Simulation summary

Ag2 Cd1 S1 Se1 Sn1 Te2 [P1, #1] was studied in hybrid DFT (HSE06), where its density equals 5.628 g/cc, its ⟨d_NN⟩ equals 2.584 Å, its unit-cell edge length a equals 6.152 Å, its unit-cell parameter b equals 6.165 Å, its c lattice constant equals 7.620 Å and its S–neighbour distance averaged over the 4 closest atoms equals 2.537 Å.
Within DFT (r2SCAN), the ordered Mg0.4Zn0.6S0.8Se0.2(010) surface [Cm, #8] (thickness t = 5.9 Å) is found to have a theoretical minimum direct band gap of 3.182 eV.
C2 Hf1 N1 Ti2 [P3m1, #156] was studied in DFT (r2SCAN), where its density of states within about 0.4 eV of the Fermi energy equals 0.208 states/eV per atom.
Within HSEsol, the rutile-type calcium chloride(101) surface (thickness t = 6.9 Å) is found to have an ionization potential of 8.29 eV.
Within HISS, the neutral Cr vacancy in CrPt6Sb (chromium platinum antimonide) [P4/mmm, #123] (supercell size: 32 atoms) is found to have a density of states within about 0.4 eV of the Fermi energy of 0.314 states/eV per atom, a spin polarisation of the electronic states near the Fermi level of -1.53 %, a net μ_spin per cell of 16.94 μB and a maximum site-projected spin moment of 3.518 μB.
Li substituting for Ag (next to 4 Ag and 12 Au) in SrAu8Ag3 [Cm] (16.7% Li) was studied in DFT (r2SCAN), where its density of states within about 0.4 eV of the Fermi energy equals 0.263 states/eV per atom.
A (110) film of LaYRhCu (about 10 Å thick, with Sc for the outermost La) was studied in DFT (PBEsol), where its ⟨d_NN⟩ equals 2.662 Å, its height difference Δz between the highest and lowest atoms equals 7.533 Å and its separation between a replacement atom and the closest atom in the rest of the thin film equals 2.542 Å.
Within vdW-DF-cx, neutral antisite Na on the Tl sublattice in Fr2NaTlCl6 (francium sodium thallium chloride) [Fm-3m, #225] (supercell size: 40 atoms) (remark: doubtful: the cell's symmetry or starting geometry may have kept it from a lower structure) is found to have a net μ_spin per cell of 1.986 μB and a maximum site-projected spin moment of 0.189 μB.
Within DFT (r2SCAN), L10 FeNi is found to have a bulk modulus B_0 of 194 GPa.
the cesium uranate(100) surface [I4/mmm, #139] (thickness t = 8.7 Å) was studied in HSEsol, where its theoretical VBM–CBM gap equals 3.38 eV.
A substitutional As impurity at the Bi site in Pt-Ga-Bi compound Pt5GaBi [P4/mmm, #123] (on 1 of 4 sublattice sites) was studied in PET-OMat-S (machine-learned potential), where its substitution energy E_sub equals 0.01 eV.
Within DFT (PBEsol), the (010) surface of GeSiCSn [Pmm2] (13.2 Å film) is found to have an E_vac − E_F of 4.23 eV.
Within DFT (PBEsol), a (100) film of Nb4SiBi2 (about 10 Å thick (on the ordered crystal's own axes), with Ta for the outermost Nb) is found to have a density of states within about 0.2 eV of the Fermi energy of 0.671 states/eV per atom.
A substitutional Sn impurity at the Te site in Cu2 Ge1 Te4 Zn1 [I-4, #82] (on 1 of 16 sublattice sites) was studied in hybrid DFT (HSE06) (remark: doubtful: it includes the strain energy of another functional's geometry), where its substitution energy E_sub equals 1.96 eV.
A sheet of GaAlSeS [P-3m1] (2 layers) was studied in rVV10, where its EA equals 4.60 eV.
Neutral antisite Ga on the Sc sublattice in Sc2In3GaN6 (scandium indium gallium nitride) [C2/m, #12] (supercell size: 36 atoms) was studied in DFT (r2SCAN), where its average outward displacement of the defect's nearest neighbors equals -0.059 Å.
Within DFT (PBEsol), a (110) film of Mo-Ru-Al compound MoRu2Al (thickness ~8 Å, Pt replacing the outermost Ru atoms) is found to have a density of states within about 0.2 eV of the Fermi energy of 0.661 states/eV per atom.
Within DFT (PBEsol), PbFe2HfO6 (lead iron hafnium oxide) [Pmn21, #31] (remark: not the ground state) is found to have a density of states within about 0.4 eV of the Fermi energy of 0.600 states/eV per atom, a spin polarisation of the electronic states near the Fermi level of -53.73 % and a maximum site-projected spin moment of 2.820 μB.
Sb substituting for Te in Bi2STeCl2 [P3m1] (25% Sb) was studied in r2SCAN+D3(BJ) (remark: doubtful: the moment doesn't fit the electron count, so bands are partly filled on this k-mesh), where its net μ_spin per cell equals 0.556 μB and its maximum site-projected spin moment equals 0.203 μB.
The (001) surface of V4Pd5 [I4/mmm] (7.4 Å film) was studied in r2SCAN+SOC, where its E_vac − E_F equals 4.33 eV.
Within vdW-DF3-opt2, the (001) face of Y-Au compound YAu2 [I4/mmm, #139] (thickness t = 13.4 Å) is found to have an E_vac − E_F of 4.93 eV.
The neutral Ba vacancy in BaAu2O2 (barium gold oxide) [I41/amd, #141] (relative to the pure elements, supercell of 30 atoms) was studied in r2SCAN+SOC, where its E_f equals 6.08 eV.
Within PET-MAD-S 1.6 (machine-learned potential), the neutral Cu vacancy (next to 2 Ag, 8 Cu and 2 Ir) in Ir-Ag-Cu compound IrAgCu6 [P4/mmm, #123] (relative to the pure elements, supercell of 32 atoms) is found to have an E_f of 1.29 eV.
Within HISS, Ca3Ag2Ge4 (calcium silver germanide) [C2/m, #12] (remark: doubtful: the result may owe much to the strain of another method's geometry) is found to have a density of states within about 0.4 eV of the Fermi energy of 0.281 states/eV per atom.
Within DFT (LDA), a neutral native Zr interstitial in N2 O1 Zr2 [I4/mmm, #139] (relative to the pure elements, supercell of 25 atoms) (remark: doubtful: it includes the strain energy of another functional's geometry) is found to have an E_f of 1.15 eV.
The (001) face of Zr2VMnGe2 (zirconium vanadium manganese germanide) [P-4m2, #115] (thickness t = 21.2 Å) was studied in DFT (LDA), where its E_vac − E_F equals 3.40 eV.
A sheet of Hf2VS3Se3 [Cm] (2 layers) was studied in HSE06+D3(BJ) (remark: doubtful), where its ionization potential equals 6.06 eV.
CsKPtTe2 (cesium potassium platinum telluride) [Imm2, #44] was studied in DFT (LDA) (remark: doubtful), where its m_e* equals 0.45 m0.
The neutral Mn vacancy in MnPdP (manganese palladium phosphide) [P-62m, #189] (relative to the pure elements, supercell of 27 atoms) was studied in DFT (PBEsol), where its E_f equals 0.81 eV.
Within MACE-MPA-0+D3(BJ) (machine-learned potential), beta-quartz germania is found to have a mean atomic volume of 16.5 Å³ per atom. As measured, GeO2 (P42/mnm) has a volume of 9.23 Å³/atom (diffraction).
Within DFT (PBEsol), the (110) face of Ru2AlSi (ruthenium aluminum silicide) [P4/mmm, #123] (thickness t = 6.2 Å) is found to have a surface energy per unit area of 2.38 J m-2.
Within r2SCAN+D3(BJ), a substitutional Mg impurity at the Ga site (site 1 of 2) in gallium selenide [P-6m2, #187] (on 1 of 16 sublattice sites) is found to have a unit-cell edge length a of 3.787 Å, a c lattice constant of 15.75 Å, an average of the 4 shortest interatomic distances from the doping site of 2.526 Å and a per-atom volume change ΔV/V_0 of -0.419 %.